Simulation summary

TlSrO2Br (space group P2_1/m, monoclinic) by DFT-HSE06 → theoretical minimum direct band gap 3.67 eV, theoretical SOC-corrected band gap 3.18 eV, theoretical minimum direct band gap with spin-orbit coupling 3.65 eV
MnP2O6 (space group C2/c) by r2SCAN+U → theoretical minimum direct band gap 4.69 eV
Ac2PH2I (space group P-3m1, trigonal) by DFT-HSE06 → theoretical minimum direct band gap 2.44 eV, theoretical SOC-corrected band gap 2.19 eV, theoretical minimum direct band gap with spin-orbit coupling 2.40 eV
K2SnSi3O9 (space group R3, rhombohedral) by DFT-r2SCAN → theoretical minimum direct band gap 4.93 eV, theoretical SOC-corrected band gap 4.87 eV
ordered In0.5Ga1.5O3 (space group Cm, monoclinic) by GW (G0W0 from r2SCAN) → theoretical minimum direct band gap 4.17 eV, Z_VBM 0.77, QP renormalization factor Z_CBM 0.84, theoretical SOC-corrected band gap 3.89 eV, theoretical minimum direct band gap with spin-orbit coupling 4.17 eV [experiment: In0.5Ga1.5O3 (alloy): band gap 4.55 eV (film); In0.5Ga1.5O3 (alloy, monoclinic beta-Ga2O3 type (dominant), C2/m): band gap 4.55 eV (film)]
C26H32Cl2N4NiO2 (space group P-1, triclinic) by DFT-HSE06 → theoretical minimum direct band gap 4.24 eV
HgInBF4 (space group C2/m, monoclinic) by DFT-HSE06 → theoretical minimum direct band gap 1.08 eV, theoretical SOC-corrected band gap 0.93 eV, theoretical minimum direct band gap with spin-orbit coupling 1.02 eV
C18H20CuN4O6 (space group P-1, triclinic) by DFT-HSE06 → theoretical minimum direct band gap 3.84 eV
BaW2O4(PO4)2 (space group P21/c) by DFT-HSE06 → theoretical minimum direct band gap 5.39 eV, theoretical SOC-corrected band gap 5.28 eV, theoretical minimum direct band gap with spin-orbit coupling 5.33 eV
Cs2AgFe3F12 (space group P-1, triclinic) by DFT-HSE06 → theoretical minimum direct band gap 3.01 eV
Ba2LaCo2TaO8 (space group P2/m) by DFT-HSE06 → theoretical minimum direct band gap 1.98 eV, theoretical SOC-corrected band gap 1.54 eV
MgScInS4 (space group Imma, orthorhombic) by GW (G0W0 from r2SCAN) → theoretical minimum direct band gap 2.27 eV, Z_VBM 0.76, QP renormalization factor Z_CBM 0.78, theoretical SOC-corrected band gap 2.25 eV, theoretical minimum direct band gap with spin-orbit coupling 2.25 eV
KLi2NpBr6 (space group R3, rhombohedral) by DFT-HSE06 → theoretical minimum direct band gap 3.84 eV
Rb2CrU2S6 (space group C2/m, monoclinic) by DFT-HSE06 → theoretical minimum direct band gap 1.53 eV
CoV5(PO4)6 (space group P1, triclinic) by r2SCAN+U → theoretical minimum direct band gap 0.23 eV
cobalt diarsenide (space group Pbca, orthorhombic) by DFT-HSE06 → theoretical minimum direct band gap 0.95 eV, theoretical SOC-corrected band gap 0.94 eV [experiment: CoAs2 (P21/c): band gap 0.35 eV (thermal gap, approximate)]